Simulation summary

We ran PBE+D3(BJ) on ZrTiBr3Cl3 [P31m] and found that its a is 6.512 Å and its c lattice constant is 5.965 Å.

When a thin film exposing the (100) face of ordered GaAs₀.₄Sb₀.₆ (approx. thickness: 8 Å, orientation: {110} (parent cubic basis), substitution: P for outermost As) is calculated with HSE06, the theoretical energy gap is 1.4 eV.

We ran MACE-MPA-0 (machine-learned potential) on a neutral vacancy on the Se sublattice in tetragonal CsSeO₄ [I4₁/amd] (24-atom supercell, elemental reference states) and found that its defect formation enthalpy ΔH_f is 0.5 eV.

We ran PBE+D3(BJ) on S-site P in trigonal ordered HfS₀.₅Se₁.₅ [P3m1] (site fraction 1/4) (remark: doubtful) and found that its total magnetization of the cell is 0.217 μ_B and its largest single-site spin moment (m_max) is 0.017 μ_B.

We ran PBEsol on the (0001) surface of hexagonal V₃S₄ [P6₃/m] (8.0 Å thick film) and found that its E_vac − E_F is 4.7 eV.

We ran r2SCAN on tetragonal NbScO₄ [I4₁/a] and found that its atomic volume is 11 Å^3/atom.

When Mo-site Ta in tetragonal MoSi₂ (20% Ta substitution) is calculated with WC, the near-Fermi-level density of states (DOS, window half-width ≈ 0.4 eV) is 0.230 states/eV per atom.

We ran RPBE on orthorhombic Ga₆InAlSb₆As₂ [Imm2] (remark: doubtful: it includes the strain energy of another functional's geometry) and found that its formation energy referenced to the Amm2 phases of InGa₃Sb₃As and AlGa₃Sb₃As is 1.788 meV atom⁻¹.

We ran MACE-MPA-0 (machine-learned potential) on a neutral Bi-on-Co antisite in ZrCoBi [F-43m] (24-atom cell, from the pure elements) and found that its defect formation enthalpy ΔH_f is 5.9 eV.

We ran PW91 on the (112̄0) surface of hexagonal ordered Zr₀.₅Ti₀.₅N [P6̄m2] (6.1 Å thick film) (remark: doubtful: it includes the strain energy of another functional's geometry) and found that its γ_surf is 2.6 J/m^2.

When Mo-site Mn in rhombohedral Al₁₀MoNb [R3̄] (site fraction 1/4) is calculated with r²SCAN+rVV10 (remark: doubtful), the total magnetization of the cell is 1.901 μ_B and the largest single-site spin moment (m_max) is 2.816 μ_B.

When the (001) surface of Mg2LaNi [Cmcm] (12.4 Å film) is calculated with r2SCAN (remark: doubtful: it includes the strain energy of another functional's geometry), the γ_surf is 1.0 J/m^2.

When undoped Si3N4 (amorphous) is measured, the band gap is 5.0 eV (approximate value). When Si-site Sb in willemite-II Si₃N₄ (site fraction 1/12) is calculated with LDA, the theoretical maximum gap around the Fermi energy is 1.739 eV and the theoretical gap between the highest occupied and lowest unoccupied levels is 0.000 eV.

We ran LDA on Hf4Sn3 [P6/mmm] and found that its near-Fermi-level density of states (DOS, window half-width ≈ 0.4 eV) is 0.618 states/eV per atom.

We ran PBEsol on the (010) surface of SnGeN2 [Ima2] (11.7 Å film) and found that its theoretical energy gap is 0.6 eV.

When monoclinic Ga₃Te₂S [C2/m] is calculated with r²SCAN+D3(BJ), the conduction-band effective mass is 0.36 mₑ.

We ran BLYP on the (0001) surface of rhombohedral Cu₃InO₂ [R3̄m] (6.5 Å thick film) and found that its IP is 4.6 eV.

We ran LDA on the (010) surface of rhombohedral Sn₄GeS₃Te₂ [R3m] (4.2 Å thick film) and found that its theoretical energy gap is 1.0 eV.

We ran PBEsol on trigonal Mo₂W₂TaC₅ [P3m1] and found that its a is 2.916 Å and its c lattice constant is 14.15 Å.

When hexagonal MnNiGe [P63/mmc] is calculated with PBE, the near-Fermi-level density of states (DOS, window half-width ≈ 0.4 eV) is 0.674 states/eV per atom, the spin polarization near E_F is -16.40 % and the largest single-site spin moment (m_max) is 2.753 μ_B.

We ran r2SCAN on Te-site Sb in chalcopyrite GaCuTe₂ [I4̄2d] (site fraction 1/16) and found that its ΔE_sub is 0.9 eV.

We ran PBE+D3(BJ) on trigonal Al₂In [P3̄m1] and found that its near-Fermi-level density of states (DOS, window half-width ≈ 0.2 eV) is 0.438 states/eV per atom.

We ran r2SCAN on orthorhombic ordered Hf₀.₅Ti₀.₅Si₂ [F222] and found that its theoretical energy gap is 0.0 eV.

When the (010) surface of monoclinic VScB₂ [P2₁/m] (7.6 Å thick film) is calculated with r²SCAN+rVV10 (remark: doubtful: it includes the strain energy of another functional's geometry), the γ_surf is 2.9 J/m^2.

When a neutral F interstitial in orthorhombic ordered Ge₀.₅Si₀.₅O₂ [C222₁] (24-atom supercell, elemental reference states) is calculated with SevenNet-l3i5 (machine-learned potential), the defect formation enthalpy ΔH_f is 0.0 eV.

When the (001) surface of tetragonal SnCuAg [I4/mmm] (6.4 Å thick film) is calculated with r2SCAN, the γ_surf is 0.5 J/m^2.

When a neutral vacancy on the Ge sublattice (next to 2 Ge and 2 Si) in monoclinic ordered Sn₀.₂₅Ge₀.₃₇₅Si₀.₃₇₅ [Pm] (supercell of 32 atoms) is calculated with r2SCAN, the average nearest-neighbor outward relaxation at the defect site is -0.633 Å and the max. displacement of host atoms is 2.248 Å.

When monoclinic Zn₂Mg₃HgS₄Se₂ [Cm] is calculated with PBE, the theoretical energy gap is 1.3 eV.

When the (001) surface of orthorhombic Al₂CuAg₂ [Immm] (6.8 Å thick film) is calculated with PBE, the E_vac − E_F is 4.3 eV.

We ran RPBE on the (101̄0) surface of wurtzite GaN (11.0 Å thick film) (remark: doubtful: it includes the strain energy of another functional's geometry) and found that its γ_surf is 1.6 J/m^2.

Experimentally, MoO3 (orthorhombic alpha-MoO3, Pnma) has a smallest direct gap of 3.2 eV (nanostructure, diffuse reflectance spectroscopy). When a 2D sheet of alpha-MoO₃ [Pnma] (2L) is calculated with PBE0@PBE, the theoretical direct band gap is 4.856 eV.

When the (010) surface of monoclinic AlAu [P2₁/m] (5.2 Å thick film) is calculated with PET-OMAD-S (machine-learned potential), the γ_surf is 1.2 J/m^2.